C2H7N3O3 (Pna21): theory against experiment

Volume
- calculated, r²SCAN+rVV10: 7.96 Å³/atom
- expt.: 8.51 Å³/atom (295 K, diffraction)